Calculated properties

r2SCAN meta-GGA predicts that tetragonal Cu₂SiO₄ (No. 122) (-0.8% biaxial strain in the (001) plane) has a total magnetic moment per atom of 0.3 μB per atom.
DFT (PBEsol) predicts that orthorhombic MnFeB₂ (No. 38) (+4.5% biaxial strain in the (001) plane) has a total magnetic moment per atom of 0.8 μB per atom. Experimentally, unstrained MnFeB2 (alloy, Pnma) has a saturation moment per atom of 0.6816 μB (magnetometry).
OFR2 gives tetragonal MnAg₂ (No. 129) (on the lattice of TiAg2) a total magnetic moment per atom of 1.2 μB per atom.
DFT (PBEsol) gives hexagonal Hf₂TiMnAl₃ (No. 183) a total magnetic moment per atom of 0.2 μB per atom.